First-principles data

## V3NiC [P2_1/m, no. 11]
DFT-r2SCAN results
volume: 11.3 Å³ per atom

## YFe9Al2 [P4/mbm, no. 127]
DFT-r2SCAN results
volume: 13.9 Å³ per atom

## VFe3As4 [Pm, no. 6]
DFT-r2SCAN results
volume: 14.7 Å³ per atom

## SrScNi10 [Pmmm]
DFT-r2SCAN results
volume: 13.3 Å³ per atom

## Ga2Cr4O9 [P-3c1, no. 165]
r2SCAN+U results
volume: 9.7 Å³ per atom

## CaRh4Ga8 [I4/mmm, no. 139]
DFT-r2SCAN results
volume: 15.7 Å³ per atom

## Tl2GaPaF8 [I-4m2, no. 119]
DFT-r2SCAN results
volume: 18.6 Å³ per atom

## ScCo4Al [F-43m]
DFT-r2SCAN results
volume: 12.9 Å³ per atom

## CuPH2Se4 [P1]
DFT-r2SCAN results
volume: 21.0 Å³ per atom

## Ba2In2Si3O10S [Pca2_1, no. 29]
DFT-r2SCAN results
volume: 15.0 Å³ per atom

## RhPt2Au [P4mm]
DFT-r2SCAN results
volume: 15.5 Å³ per atom

## Hf2MnPd [P4/mmm, no. 123]
DFT-r2SCAN results
volume: 16.8 Å³ per atom

## ZrSe2S [P2_1/m, no. 11]
r2SCAN+rVV10 results
volume: 23.5 Å³ per atom

## BaTiGe2O7 [C2, no. 5]
DFT-r2SCAN results
volume: 13.4 Å³ per atom

## (NH4)3(HSO4)(SO4) [C2, no. 5]
r2SCAN+rVV10 results
volume: 8.5 Å³ per atom
expt.: (NH4)3(HSO4)(SO4) (P-1): volume 8.59 Å³/atom (126 K, diffraction)

## RbK2TlBr4 [P2/m]
r2SCAN+rVV10 results
volume: 36.5 Å³ per atom

## Pr2Bi [I4/mmm, no. 139]
r2SCAN+rVV10 results
volume: 32.6 Å³ per atom

## sodium niobate (NaNbO3) [Pmn2_1, no. 31]
DFT-r2SCAN results
volume: 11.8 Å³ per atom
expt.: NaNbO3 (Pbcm): volume 11.89 Å³/atom (diffraction)

## Ba2PdGa4Ge3 [P-4m2, no. 115]
DFT-r2SCAN results
volume: 22.4 Å³ per atom

## NbV2Mo6 [P-1, no. 2]
DFT-r2SCAN results
volume: 15.3 Å³ per atom

## TlIn2PaCl8 [P2/m, no. 10]
r2SCAN+rVV10 results
volume: 32.4 Å³ per atom

## Cr2Ir3B5 [Imm2, no. 44]
DFT-r2SCAN results
volume: 10.0 Å³ per atom

## LaRhIr2B2 [Cmmm, no. 65]
DFT-r2SCAN results
volume: 13.8 Å³ per atom

## Mg2Ir4AlSi3 [P-4m2, no. 115]
DFT-r2SCAN results
volume: 15.9 Å³ per atom